{"compound": "LiTiCl3", "space_group": "R3c", "method": "r2SCAN+U+rVV10", "volume per atom [A^3/atom]": 20}
{"compound": "NaBa₁₁Nd₆Zn₃₆", "space_group": "Imm2", "method": "r2SCAN meta-GGA", "volume per atom [A^3/atom]": 25}
{"compound": "Tl₂PbTeBr₂", "space_group": "P3m1", "method": "r2SCAN meta-GGA", "volume per atom [A^3/atom]": 37}
{"compound": "ScRhSi₂", "space_group": "Pnma", "method": "DFT (PBE)", "volume per atom [A^3/atom]": 15, "expt.": "volume = 15.06 Å³/atom (diffraction)"}
{"compound": "MgNiSi₂", "space_group": "Cmcm", "method": "DFT (PBEsol)", "volume per atom [A^3/atom]": 14}
{"compound": "full-Heusler Ru₂VSi", "method": "DFT (PBE)", "volume per atom [A^3/atom]": 13}
{"compound": "CaMnNi₄As₄", "space_group": "I4̄m2", "method": "r2SCAN+rVV10", "volume per atom [A^3/atom]": 17}
{"compound": "Y₂MnCo₃", "space_group": "P6₃/mmc", "method": "r2SCAN meta-GGA", "volume per atom [A^3/atom]": 16}